First-principles data

α-ferric oxide, ε_biax = +3% in the (0001) plane by rSCAN (remark: doubtful: the run may have ended in a false, metastable or unconverged electronic or spin state) -> maximum atom-resolved spin moment 4.013 μB; vs measured: unstrained Fe2O3 (α, corundum, R-3c): ordered moment = 5 μB (for Fe, approximate, neutron diffraction)
CaMgW2Se8 (I-4) by PBEsol -> E_f -0.5 eV atom⁻¹
Co₃SeSn₂Te (R3m) by PBEsol -> length of lattice vector a 5.392 Å, cell length c 14.12 Å, mass per unit volume 8.701 g cm⁻³, avg. NN distance rNN 2.418 Å, minimum distance from Te to its nearest neighbors 2.412 Å, d_max from Te to its first coordination shell 2.412 Å
GeO₈Si₃ (P3), pressure: 6 GPa by HSE06@PBE -> theoretical Eg 6.9 eV
monoclinic strontium carbide by MACE-MPA-0+D3(BJ) (machine-learned potential) -> mean atomic volume 19 Å³ per atom; vs measured: volume = 19.25 Å³/atom (diffraction)
hafnium carbide (P6₃/mmc) by r²SCAN -> N(E) within ~0.2 eV of EF 0.084 states/eV per atom
cadmium gallium tin oxide (CdGa₂SnO₆) (P3̄m1), ε_biax = -2% in the (0001) plane by PBE+D3(BJ) -> total energy per atom referenced to zero strain 6.315 meV/atom, mean biaxial stress (tension positive) -4.323 GPa
chromium iron nickel carbide (Cr₃Fe₃Ni₂C₂) (P4̄m2), uniaxial strain ∥ [110]: -1.6% by PBEsol (remark: doubtful) -> mean transverse normal strain 0.470 %
barium cadmium antimonide (BaCd₂Sb₂) (P3̄m1) by PBEsol -> mean atomic volume 31 Å³ per atom
tungsten hafnium iridium oxide (WHfIr₂O₈) (Pmmm) by TPSS (remark: doubtful: it includes the strain energy of another functional's geometry) -> E_f -1.7 eV atom⁻¹
calcium aluminum tantalum oxide (Ca₂AlTaO₆) (P4/mmm), in the Pb₂AlTaO₆ lattice by PBE -> theoretical Eg 1.9 eV
CaF2 (Fm-3m), -1.5% uniaxial strain along [110] by r²SCAN (remark: without LO-TO splitting) -> highest-frequency Γ mode without LO–TO splitting 335 1/cm; vs measured: unstrained CaF2 (fluorite, Fm-3m): highest zone-centre phonon = 323 cm⁻¹ (single crystal, 300 K, Raman spectroscopy)
ZrSeTe, sheet by PBEsol -> work function φ 5.0 eV
Ga₄SSe₇Tl₄ (Pm) by rev-vdW-DF2 -> mass per unit volume 6.352 g cm⁻³, avg. NN distance rNN 2.537 Å, length of lattice vector a 6.849 Å, b 3.927 Å, cell length c 16.34 Å, β (conventional cell) 90.08 deg
lutetium pyrosilicate (P2₁/m) by PBEsol -> elastic-constant Debye temperature TD 464.2 K
Ge₄Se₇Sn₄Te (Pm) by rVV10 -> minimum distance from Te to its nearest neighbors 2.822 Å, d_max from Te to its first coordination shell 3.475 Å
delta-WN (P-6m2), -2.25% biaxial strain in the (0001) plane by PET-OMAD-S (machine-learned potential) -> total energy per atom referenced to zero strain 17.45 meV/atom, mean biaxial stress (tension positive) -13.08 GPa
Ir₄PdSi (P6̄m2) by PET-OMat-S (machine-learned potential) (remark: without LO-TO splitting) -> highest-frequency Γ mode without LO–TO splitting 264 1/cm
tetragonal lead titanate, uniaxial strain ∥ [110]: +4.5% by GW (G0W0 from LDA) -> theoretical lowest direct band-gap energy E_dir 3.144 eV
WMoS4 (P-6m2), +2.25% biaxial strain in the (0001) plane, other dimensions held by GFN1-xTB (tight binding) (remark: doubtful: it relaxed to a cell whose proportions differ from the given one's by over 8%) -> theoretical Eg 0.5 eV; vs measured: unstrained WMoS4 (alloy, P63/mmc): band gap = 1.4 eV (photoluminescence at ambient conditions)
Hf4Zr3Sn (Pmm2) by PBE -> E_f -0.1 eV atom⁻¹
CaHfO₆SrTi (Pmm2) by PW91 -> mean atomic volume 13 Å³ per atom
titanium dioxide (P4₂/mnm), in the GeO₂ lattice by LDA (remark: without LO-TO splitting) -> highest-frequency Γ mode without LO–TO splitting 940 1/cm; vs measured: unstrained TiO2 (rutile, P42/mnm): highest zone-centre phonon = 826 cm⁻¹ (B2g, highest Raman-active mode)
selenium (P3₁21), ε_biax = +1.5% in the (0001) plane by PBE+D3(BJ) -> effective mass of electrons 0.12 mₑ
Cu₂NiSn intermetallic (Amm2), uniaxial strain ∥ [100]: +0.75% by PBEsol -> length of lattice vector a 4.284 Å, b 5.416 Å, cell length c 9.190 Å, mass per unit volume 9.484 g cm⁻³, avg. NN distance rNN 2.563 Å, minimum distance from Cu to its nearest neighbors 2.509 Å
chromium titanium zirconium nitride (CrTiZrN₃) (P3m1) by PBE -> magnetic moment per atom 0.4 μB/atom
Ni3Pd (Fm-3m), at 5 GPa by LDA -> magnetic moment per atom 0.4 μB/atom; vs measured: Ni0.75Pd0.25 (alloy, Fm-3m) at ambient pressure: saturation moment per atom = 0.59 μB
Zn2Al2O5 (P63/mmc) by SevenNet-0 (machine-learned potential) -> mean atomic volume 11 Å³ per atom
indium manganese oxide (InMnO₃) (P6₃/mmc), ferromagnetic by LDA+U -> N(E) within ~0.2 eV of EF 0.076 states/eV per atom, spin polarization near EF 99.99 %, maximum atom-resolved spin moment 3.821 μB; vs measured: InMnO3 (hexagonal manganite, P63cm): ordered moment = 3.25 μB (for Mn, 1.5 K, neutron powder diffraction)
vanadium niobium selenide (VNbSe₄) (Cmmm) by PBEsol -> magnetic moment per atom 0.1 μB/atom
hexagonal close-packed palladium by rev-vdW-DF2 (remark: without LO-TO splitting) -> highest-frequency Γ mode without LO–TO splitting 220 1/cm
thallium sodium iodide (TlNaI₂) (P4/mmm) by r2SCAN+rVV10 -> effective mass of electrons 0.44 mₑ